With PET-OMat-S+D3(BJ) (machine-learned potential), we obtain for ZrSnS4 in P3m1 a volume of 22.4 Å³/atom.
Calculations on Mo2SSe3 in P-3m1 with r2SCAN+rVV10 yield a hole mass (harmonic mean over directions) of 0.996 m_e.
Calculations on HfGeO4 in Cmmm, no. 65 with r2SCAN (remark: doubtful: it includes the strain energy of another functional's geometry) yield a formation energy of -2.71 eV/atom.
With PBEsol, we obtain for CoCuAl3 in P3m1 (+1% biaxial strain in the (11-20) plane) a density of states within about 0.2 eV of the Fermi level of 0.279 states/eV per atom, an energy relative to the unstrained cell of 2.351 meV/atom and a mean in-plane stress, positive in tension of 2.734 GPa.
Calculations on ZrNbCSi in R3m, no. 160 with MACE-MPA-0 (machine-learned potential) yield a bulk modulus of 148 GPa.
With MACE-MPA-0 (machine-learned potential), we obtain for LiOsPb2O6 in Fm-3m, no. 225 (remark: without LO-TO splitting) a highest zone-center phonon of 726 cm-1.
Calculations on YInN2 in P21/m with PBEsol yield a formation energy of -0.87 eV/atom.
Calculations on YGa3 in Pm-3m, no. 221 (external pressure of 10 GPa) with r2SCAN+SOC yield a density of states within about 0.2 eV of the Fermi level of 0.356 states/eV per atom and a mean Fermi velocity of 8.310 10⁵ m/s.
Calculations on 2H-SnS2 in P-3m1 with PET-OMAD-S+D3(BJ) (machine-learned potential) (remark: without LO-TO splitting) yield a highest zone-center phonon of 335 cm-1. As measured, SnS2 (P-3m1) has a highest zone-centre phonon of 339 cm⁻¹ (single crystal, room-temperature far-infrared reflectivity).
Calculations on FeCo2NiB4 in Amm2 with PBEsol yield a longest distance from Fe to its first shell of neighbours of 2.099 Å.
Calculations on SnSi4 in Cm (+1.2% biaxial strain in the (001) plane) with PBEsol yield an energy relative to the unstrained cell of 3.331 meV/atom and a mean in-plane stress, positive in tension of 1.964 GPa.
Calculations on cubic Cs3AlF6 (+2% [111] uniaxial strain, lateral dimensions fixed) with r2SCAN yield an energy relative to the unstrained cell of 1.026 meV/atom and a uniaxial stress, positive in tension of 0.777 GPa.
With PBEsol, we obtain for NaTlZn2F6 in Pmm2, no. 25 (remark: without LO-TO splitting) a highest zone-center phonon of 470 cm-1.
Calculations on Sn2GeSiO8 in Pmmm with PBE0 yield a calculated band gap of 3.69 eV.
Calculations on In2Ga2PSb3 in P3m1, no. 156 with PBEsol yield a lattice constant a of 4.339 Å, a lattice constant c of 14.32 Å, a density of 5.441 g/cm³ and a mean distance to the nearest neighbour of 2.591 Å.
With Stillinger-Weber (force field), we obtain for zinc-blende CdS in F-43m (+1.5% biaxial strain in the (111) plane, other dimensions held) an energy relative to the unstrained cell of 5.213 meV/atom and a mean in-plane stress, positive in tension of 2.182 GPa.
With PBE, we obtain for a 2D slab of Sc2PCl2I (in-plane strain: +3%, biaxial) a calculated band gap of 1.27 eV.
With PET-OMAD-S (machine-learned potential), we obtain for HfWN2 in P-3m1 a volume of 10.7 Å³/atom.
With PBE+D3(BJ), we obtain for VSnS2Se2 in P3m1, no. 156 (under biaxial strain of +1.6% in the (0001) plane, other dimensions fixed) a magnetic moment of 0.17 μB/atom.
With PBE0@PBE, we obtain for SnMgSeTe in P3m1 a calculated band gap of 1.39 eV.
Calculations on Ag2In2SSe3 in C2, no. 5 with LDA yield a density of 5.805 g/cm³, a mean distance to the nearest neighbour of 2.503 Å, a lattice constant a of 13.01 Å, a lattice constant b of 5.949 Å, a lattice constant c of 5.903 Å and a β of the conventional cell of 116.6 °.
Calculations on NbSn2S5Se in P3m1, no. 156 with r2SCAN+D3(BJ) yield a formation energy of -0.74 eV/atom.
Calculations on Sc2InGaN4 in Cmmm, no. 65 with PBE yield a calculated smallest direct gap of 0.466 eV.
Calculations on CrNiAs in P-62m, no. 189 (-2.4% biaxial strain parallel to (0001)) with MACE-MPA-0 (machine-learned potential) yield an energy relative to the unstrained cell of 10.98 meV/atom and a mean in-plane stress, positive in tension of -5.704 GPa.
With PET-OMat-S (machine-learned potential), we obtain for GaInAsSb in Pmm2, no. 25 (+2% [010] uniaxial strain) (remark: without LO-TO splitting) a highest zone-center phonon of 207 cm-1.
With rSCAN, we obtain for CSi9 in Cm, no. 8 (-3.6% [001] uniaxial strain) (remark: doubtful: the gap is so narrow that the bands may be crossed or inverted) a calculated band gap of 0.03 eV.
With PBEsol, we obtain for HfTiO4 in I-4m2 (at 10 GPa) a volume of 12.0 Å³/atom.
With PBEsol, we obtain for PbGeO3 in Pm-3m (-2% uniaxial strain along [001]) (remark: doubtful) a uniaxial stress, positive in tension of -4.487 GPa.
Calculations on ordered TiSi0.5Ge0.5 in C2/m, no. 12 (+2.4% biaxial strain parallel to (001)) with r2SCAN yield a volume of 15.6 Å³/atom.
With PBEsol, we obtain for Ga5AlN6 in Cm, no. 8 (+0.8% biaxial strain parallel to (010)) an electron effective mass of 0.18 m_e.
With vdW-DF, we obtain for RuWO5 in Amm2, no. 38 a volume of 13.6 Å³/atom.
Calculations on sylvanite AuAgTe4 with PBEsol yield a formation energy of -0.07 eV/atom.